Calculated properties

Formula; Space group; System; Functional; Remark; Result; measured
NbC; Fm-3m; on the lattice of HfC; DFT-PBEsol; -; "density of states within about 0.2 eV of the Fermi energy 0.411 states/eV per atom; average Fermi velocity 7.393 10⁵ m/s; VRH shear modulus G 167.2 GPa; isotropic Young's modulus in the Voigt–Reuss–Hill (VRH) scheme 398.4 GPa; elastic modulus C11 466.5 GPa; elastic modulus C12 89.06 GPa"; "unstrained NbC (B1, Fm-3m): shear modulus = 188 GPa (300 K); unstrained NbC (Fm-3m): Young's modulus = 455 GPa (nanoindentation); unstrained NbC (rock salt, Fm-3m): C11 = 620 GPa (single crystal), C12 = 200 GPa (single crystal)"
anti-NiAs-type niobium mononitride; -; +3% uniaxial strain along [0001]; DFT-PBEsol; -; "unit cell dimension a 2.939 Å; unit-cell parameter c 5.671 Å; crystal density 8.367 g/cm³; mean nearest-neighbour distance 2.211 Å; shortest Nb nearest-neighbour distance 2.211 Å; maximum first-shell bond length around niobium 2.211 Å"; "unstrained NbN (hexagonal): density = 8.4 g/cm³; unstrained NbN (δ', anti-NiAs type, P63/mmc): a = 2.968, c = 5.549 Å (298 K)"
Ba2SrSn3O9; P-3m1; on the lattice of Ba2SrTi3O9; DFT-PBE; doubtful; harmonic mean of the directional hole effective masses 0.947 m₀; -
Lu (lutecium); P63/mmc; at 4 GPa; DFT-PBE; -; density of states within about 0.2 eV of the Fermi energy 1.561 states/eV per atom; -
HfN (hafnium mononitride); P63/mmc; -; DFT-PBEsol; doubtful; average Fermi velocity 5.116 10⁵ m/s; -
In6TeSe2S3; Cm; -1.2% uniaxial strain along [100]; DFT (LDA); doubtful: it includes the strain energy of another functional's geometry; strain energy -1.030 meV atom⁻¹; -
Hf2CN; R-3m; -1% biaxial strain in the (0001) plane; DFT-PBEsol; -; average volume per atom 11.6 Å³ per atom; -
PtPdSi2; Pmc21; +1.2% biaxial strain in the (010) plane; MACE-MPA-0 (machine-learned potential); -; average volume per atom 15.2 Å³ per atom; -
TiTaRe2; Pmmm; -; DFT-PBEsol; -; calculated band-gap energy 0.00 eV; -
ScInGa2O6; R3; -; SevenNet-l3i5+D3(BJ) (machine-learned potential); -; "elastic modulus C44 63.70 GPa; ν_H 0.317; longitudinal acoustic velocity (polycrystalline average) 6.607 km/s; transverse sound velocity v_t of the polycrystalline aggregate 3.418 km/s; Debye temperature from elastic wave velocities 511.9 K"; -
EuPt8NiAl2; I41/amd; -; PBE+U; -; total magnetic moment per atom 0.56 Bohr magnetons per atom; -
MoSe2; -; sheet; DFT-PBE; -; calculated direct band gap 1.449 eV; -
GeSnO4; Cmmm; -; PW91; -; bulk modulus B 198 GPa; -
Mn3WP2As2; Pm; +3.6% biaxial strain in the (001) plane; DFT-PBEsol; -; "unit cell dimension a 5.712 Å; b 3.353 Å; unit-cell parameter c 5.830 Å; crystal density 8.336 g/cm³; mean nearest-neighbour distance 2.357 Å; shortest As nearest-neighbour distance 2.345 Å"; -
NbWMo2Se8; Pmm2; +3% biaxial strain in the (010) plane; rev-vdW-DF2; -; "strain energy 22.64 meV atom⁻¹; avg. in-plane stress (+ = tension) 5.400 GPa"; -
RuGe; F-43m; -; DFT-PBEsol; -; formation enthalpy 0.60 eV/atom; -
NiCu4; C2/m; -1% biaxial strain in the (100) plane; DFT-r2SCAN; -; density of states within about 0.2 eV of the Fermi energy 0.407 states/eV per atom; -
AgY2Ge2; P4/mbm; +2% biaxial strain in the (100) plane, other dimensions held; DFT-PBE; doubtful: the average over energy may be far from the value at the Fermi level itself, and can even change the other way; density of states within about 0.2 eV of the Fermi energy 0.513 states/eV per atom; -
Rb2Na2PCl; R-3m; -; DFT-PBEsol; doubtful; density of states within about 0.2 eV of the Fermi energy 0.249 states/eV per atom; -
GeSiO4; P-6m2; on the lattice of HfSiO4; DFT-HSE06; -; calculated direct band gap 3.245 eV; -
In3Ga2P4As; R3m; -1.5% uniaxial strain along [0001]; SevenNet-0 (machine-learned potential); -; average volume per atom 24.6 Å³ per atom; -
ordered Si0.5Ge0.25Sn0.25; P-6m2; -; PET-MAD-S 1.6 (machine-learned potential); -; formation enthalpy 0.12 eV/atom; -
ordered Cd0.75Zn0.25Te; Cmmm; -; DFT-r2SCAN; -; formation enthalpy -0.35 eV/atom; -
In3Cu3Sb2; Pmm2; -; DFT (LDA); -; "crystal density 7.893 g/cm³; mean nearest-neighbour distance 2.654 Å; unit cell dimension a 3.906 Å; b 5.669 Å; unit-cell parameter c 7.398 Å; avg. 1NN shell distance (In site) 3.218 Å"; -
YAlGa2N4; I-4; -1.6% uniaxial strain along [001]; optB88-vdW; -; m_e* 0.25 m₀; -
Fe3Co5B4; Amm2; +2% uniaxial strain along [010]; PET-OMat-S (machine-learned potential); -; "strain energy 2.755 meV atom⁻¹; uniaxial normal stress (compression negative) 4.823 GPa"; -
InScNP; P3m1; -; DFT (LDA); -; average volume per atom 18.7 Å³ per atom; -
TiCoSi; P-62m; -3.6% biaxial strain in the (11-20) plane; DFT-PBEsol; -; density of states within about 0.2 eV of the Fermi energy 0.845 states/eV per atom; -
ordered Sn0.1Ge0.9; Imm2; -1% biaxial strain in the (100) plane; DFT-r2SCAN; -; calculated direct band gap 0.152 eV; Sn0.1Ge0.9 (alloy, Fd-3m): smallest direct gap = 0.53 eV (film, 59 nm, 82 K, photovoltage spectroscopy)
CsCl-type MnRh; -; -; DFT-PBEsol; -; "density of states within about 0.2 eV of the Fermi energy 0.768 states/eV per atom; average Fermi velocity 4.129 10⁵ m/s; near-E_F spin polarization 77.25 %; max. atomic spin moment m_s 3.377 Bohr magnetons"; MnRh (tetragonal CuAu (L1_0) type, P4/mmm): ordered moment = 2.3 μB (for Mn, 77 K, neutron diffraction)
TlFeSn2O6; P4mm; -; PBE+U; -; average volume per atom 14.9 Å³ per atom; -
MgZnSi4O10; Amm2; -; DFT-PBEsol; -; harmonic mean of the directional hole effective masses 3.120 m₀; -